[HSE03] Nb2Ta2CN2 [Imm2]: DOS within ~0.2 eV of E_F = 0.377 states/eV per atom
[DFT-PBEsol] HfAu5Al4 [P4/mmm]: DOS within ~0.2 eV of E_F = 0.408 states/eV per atom
[DFT-r2SCAN] La-Pt-In compound LaPtIn3 [I4mm], biaxial ε_∥ = -2%, (001) plane: DOS within ~0.2 eV of E_F = 0.424 states/eV per atom, energy difference ΔE with respect to the unstrained lattice = 3.265 meV/atom, average in-plane normal stress (+ tensile, − compressive) = -1.322 GPa
[DFT (LDA)] W-Ru-Ni compound WRu2Ni [P4/mmm], lattice fixed to that of NbRu2Ni: DOS within ~0.2 eV of E_F = 0.664 states/eV per atom, average Fermi velocity = 4.206 10⁵ m/s, largest single-site spin moment (m_max) = 0.000 μ_B
[r2SCAN+SOC] strontium zinc palladium germanide SrZnPdGe2 [I-4m2], lattice fixed to that of SrMgPdGe2: DOS within ~0.2 eV of E_F = 0.361 states/eV per atom
[DFT-HSE06] Pt-Al compound PtAl [P3m1]: DOS within ~0.2 eV of E_F = 0.314 states/eV per atom
[r2SCAN+SOC] Co-Ni-Al compound Co2NiAl [P4/mmm], under an applied pressure of 6 GPa: DOS within ~0.2 eV of E_F = 0.637 states/eV per atom, largest single-site spin moment (m_max) = 1.624 μ_B, magnitude of the largest atomic orbital magnetic moment = 0.066 μ_B
[DFT-r2SCAN] LaTeSe2O [P4/nmm]: DOS within ~0.2 eV of E_F = 0.145 states/eV per atom, G_VRH = 29.77 GPa, Hill Young's modulus E_H = 77.25 GPa, C11 = 119.2 GPa, C12 = 74.85 GPa, C13 = 27.77 GPa
[DFT-PBEsol] indium yttrium silicide In2YSi2 [I4/mmm], lattice fixed to that of Mg2YSi2: DOS within ~0.2 eV of E_F = 0.538 states/eV per atom, Drude ħω_p (rms average over x, y and z) = 6.980 eV, in-plane Drude plasma frequency = 5.851 eV, bare c-axis plasma frequency ω_p,c = 8.814 eV, directionally averaged resistivity–mean free path product = 8.967 10⁻¹⁶ Ω m², ab-plane ρ × λ = 12.67 10⁻¹⁶ Ω m²
[DFT (LDA)] Sc-V-Zn compound Sc2VZn [P4/mmm] (remark: not the ground state; doubtful): DOS within ~0.2 eV of E_F = 1.284 states/eV per atom, average Fermi velocity = 2.153 10⁵ m/s
[DFT-HSE06] ScCoNiB2 [I-4m2], on the lattice of YCoNiB2: DOS within ~0.2 eV of E_F = 0.271 states/eV per atom
[rev-vdW-DF2] PbSi8C [R3m]: DOS within ~0.2 eV of E_F = 0.144 states/eV per atom
[DFT (LDA)] ZrPt6Al [P4/mmm]: DOS within ~0.2 eV of E_F = 0.512 states/eV per atom
[DFT-PBEsol] TiZnBi [I4/mmm], +3.6% shear strain between [110] and [001]: DOS within ~0.2 eV of E_F = 0.651 states/eV per atom, energy difference ΔE with respect to the unstrained lattice = 3.457 meV/atom, τ_shear = 1.552 GPa
[vdW-DF3-opt2] Li-Pt compound Li5Pt [P-62m]: DOS within ~0.2 eV of E_F = 0.292 states/eV per atom, G_VRH = 13.63 GPa, Hill Young's modulus E_H = 36.03 GPa, C11 = 47.49 GPa, C12 = 27.37 GPa, C13 = 19.62 GPa
[DFT-HSE06] CrTiCN [R3m], at 7.5 GPa: DOS within ~0.2 eV of E_F = 0.135 states/eV per atom, spin polarisation in the vicinity of the Fermi level = 39.16 %, largest single-site spin moment (m_max) = 2.532 μ_B
[TM] hexagonal MnCoGe [P63/mmc], +2.4% biaxial strain in the (10-10) plane: DOS within ~0.2 eV of E_F = 0.688 states/eV per atom, spin polarisation in the vicinity of the Fermi level = -10.51 %, largest single-site spin moment (m_max) = 3.347 μ_B; vs experiment: MnCoGe (hexagonal Ni2In-type, P63/mmc): ordered moment = 2.4 μB (for Mn, NMR)
[DFT-r2SCAN] Lu-Sc-Zn-In compound LuScZnIn [I4/mmm], biaxial ε_∥ = +1.5%, (110) plane: DOS within ~0.2 eV of E_F = 0.640 states/eV per atom, energy difference ΔE with respect to the unstrained lattice = 2.556 meV/atom, average in-plane normal stress (+ tensile, − compressive) = 1.270 GPa
[mBEEF] Cd-La-Ag compound CdLaAg2 [R-3m]: DOS within ~0.2 eV of E_F = 0.766 states/eV per atom, average Fermi velocity = 4.757 10⁵ m/s
[DFT-r2SCAN] tungsten carbide W4C3 [Cmmm]: DOS within ~0.2 eV of E_F = 0.332 states/eV per atom
[v2-sregTM] niobium disilicide (NbSi2) [Cmcm], (001) biaxial strain, ε_∥ = +2.4%, ε_⊥ = 0: DOS within ~0.2 eV of E_F = 0.434 states/eV per atom
[DFT-HSE06] yttrium nickel mercury germanide YNiHgGe2 [I-4m2], (001) biaxial strain, ε_∥ = +2.25%, ε_⊥ = 0: DOS within ~0.2 eV of E_F = 0.198 states/eV per atom, energy difference ΔE with respect to the unstrained lattice = 12.24 meV/atom, average in-plane normal stress (+ tensile, − compressive) = 4.359 GPa
[HSE12s] W-Mo-Sn compound WMoSn [I4/mmm], biaxial ε_∥ = +0.5%, (001) plane: DOS within ~0.2 eV of E_F = 0.232 states/eV per atom, energy difference ΔE with respect to the unstrained lattice = 1.093 meV/atom, average in-plane normal stress (+ tensile, − compressive) = 1.952 GPa
[LDA (VWN)] Mg-Hf-Pt-Zn compound MgHfPtZn [F-43m], biaxial ε_∥ = +1.5%, (001) plane: DOS within ~0.2 eV of E_F = 0.468 states/eV per atom, average Fermi velocity = 4.256 10⁵ m/s